G0W0 with spin-orbit coupling predicts that Aurivillius-phase Ta2Bi2BaO9 [No. 139] has a calculated electronic band gap of 3.05 eV.
r²SCAN+DMFT at 600 K with a fixed double counting, paramagnetic, with an assumed rate for phonons predicts that Fe2HoB2 [No. 139] has a DMFT resistivity at 600 K of 73 μΩ·cm.
Experimentally, AlCuS2 (I-42d) has a volume of 18.57 Å³/atom (diffraction). r²SCAN, at 300 K with vibrations gives chalcopyrite AlCuS2 [No. 122] a vibrationally corrected r²SCAN volume at 300 K of 18.55 Å³ per atom.
AMSET (on r²SCAN's bands) predicts that AuScS2 [R-3m] has an electron mobility in the photodiode of 49.6 cm² V⁻¹ s⁻¹ and a hole drift mobility in the photodiode of 116.2 cm² V⁻¹ s⁻¹.
r²SCAN predicts that Sc3Ga5O12 [Ia-3d] has a B0 of 181 GPa.
HSE gives calcium ferrite-type Al2MgO4 [No. 62] a calculated direct band gap of 7.14 eV.
r²SCAN predicts that the Sn4ZnTc (114) surface [No. 140] has a surface energy of 0.90 J m-2.
r²SCAN predicts that MnW2VB4 [No. 44] has a crystal density of 11.18 g/cc, an E_hull (compound itself excluded from the hull) of 20 meV atom⁻¹, a cohesive energy of 6.62 eV per atom and a DOS at the Fermi level of 0.37 per eV per atom.
HSE gives AgLa2P2O [No. 12] a volume per atom of 21.1 Å³ per atom.
r²SCAN gives monoclinic NbAlO4 an electronic dielectric permittivity εel (r2SCAN meta-GGA) of 3.90.
HSE predicts that VMg2O3 [No. 12] (temperature: 300) (remark: without scattering by spins) has a largest principal value of the lattice thermal conductivity tensor at 300 K (HSE06, phonon BTE) of 25.58 W m⁻¹ K⁻¹, an average lattice thermal conductivity without isotope scattering at 300 K from the Boltzmann transport equation using HSE06 of 24.32 W m⁻¹ K⁻¹, an aa component of the lattice thermal conductivity tensor at 300 K (phonon Boltzmann equation, DFT-HSE06) of 24.99 W m⁻¹ K⁻¹, a κ_lat along the b axis at 300 K from the phonon Boltzmann equation in HSE06 of 21.04 W m⁻¹ K⁻¹ and a κL,c (300 K, BTE, HSE06) of 24.87 W m⁻¹ K⁻¹.
HSE predicts that WMg3N4 [No. 31] (temperature: 300) has a κL,c (300 K, BTE, HSE06) of 39.21 W m⁻¹ K⁻¹.
r²SCAN+rVV10 predicts that the (20-21) surface of Cd(OH)Cl [P63mc] has a surface energy of 0.56 J m-2.
r²SCAN, from the Fermi surface predicts that NiCoSi4 [No. 166] has an average plasma frequency ωp of 5.72 eV.
r²SCAN gives Al2Co4FeCr [No. 166] a B0 of 207 GPa.
As measured, LuCuS2 (Pnma) has a volume of 20.06 Å³/atom (diffraction). r²SCAN predicts that LuCuS2 [P63/mmc] has a volume per atom of 23.9 Å³ per atom.
HSE gives tetragonal double perovskite GaSr2SbO6 a calculated direct band gap of 3.24 eV.
HSE predicts that KCuZnTe2 [I-4m2] has a calculated direct band gap of 2.04 eV.
r²SCAN gives the ordered BaHf0.5Ti0.5O3 (110) surface [No. 99] a surface energy of 1.18 J m-2.
the Bethe-Salpeter equation (on r²SCAN's bands) predicts that P2-NaCoO2 [P63/mmc] has a BSE-calculated electron–hole binding energy of the lowest-lying spin-singlet exciton of 1.352 eV, a singlet–triplet exchange splitting of the lowest exciton of 664.9 meV, an oscillator strength of the first bright exciton along its strongest polarization direction of 0.4 per nm³, a total oscillator strength per unit volume of the lowest-energy bright exciton of 0.15 per nm³, an energy difference ΔE between the first non-dark singlet state and the lowest singlet state of 809 meV and a splitting between the lowest singlet and the lowest bright exciton of 809 meV.
r²SCAN+rVV10 predicts that the (013) surface of HgGeS [Pmmn] (remark: perhaps lowered by a distortion) has a surface energy of 0.30 J m-2.
Boltzmann equation in r²SCAN gives HfBa4O6 [No. 167] a wave-like tunneling fraction of the lattice thermal conductivity at 300 K from the Boltzmann transport equation with r2SCAN of 16.37 %, a max-to-min anisotropy ratio of the phonon thermal conductivity at 300 K from r²SCAN BTE calculations of 1.50, a smallest principal value of the lattice thermal conductivity tensor at 300 K from the Boltzmann transport equation with r²SCAN of 1.99 W m⁻¹ K⁻¹, a r2SCAN BTE mode-averaged phonon linewidth normalized by frequency at 300 K of 3.04 % and a mean phonon thermal conductivity at 300 K calculated with the r2SCAN functional of 2.32 W m⁻¹ K⁻¹.
r²SCAN gives the PdPrSb (10-13) surface [No. 194] a surface energy of 0.99 J m-2.
Boltzmann equation in r²SCAN predicts that Cu2CdGeSe3S [Cm] has a wave-like tunneling fraction of the lattice thermal conductivity at 300 K from the Boltzmann transport equation with r2SCAN of 2.61 %, a lattice thermal conductivity anisotropy κ_max/κ_min at 300 K (r2SCAN) of 1.23, a smallest principal value of the lattice thermal conductivity tensor at 300 K calculated with the r²SCAN functional of 3.60 W m⁻¹ K⁻¹, a mean relative phonon linewidth at 300 K (r2SCAN) of 3.6 % and a BTE-calculated mean phonon thermal conductivity κph at 300 K using the r²SCAN functional of 3.98 W m⁻¹ K⁻¹.
r²SCAN+rVV10 gives MnBaTe2 [No. 62] a maximum atomic magnetic moment μ_max of 4.28 μ_B, a net magnetization of 0.00 T and an energetic preference for ferromagnetism over the lowest-lying alternative ordering of -78 meV per magnetic atom.
strained cells' levels (r²SCAN, without spin-orbit coupling) predicts that RbMg4P3 [P4/mmm] has an electron deformation potential of 2.8 eV.
r²SCAN+rVV10 predicts that the (010) surface of Cu2CdSnS4 [Pmn21] has an ionisation energy of 5.27 eV.
HSE gives ordered Mg0.4Cd0.2Zn0.4Te [No. 5] a magnetization M of 0.00 μ_B/atom.
r²SCAN predicts that Nb9Mo7 [Pm-3m] has an E_form of -0.11 eV per atom.
GGA-PBEsol predicts that the GaIn2Na (001) surface [No. 123] has a surface energy of 0.45 J m-2.
r²SCAN predicts that the ZnKSb (11-23) surface [No. 194] has a surface energy of 0.45 J m-2.
r²SCAN gives the (-111) surface of Fe13Si2 [P-1] a surface energy of 2.46 J m-2.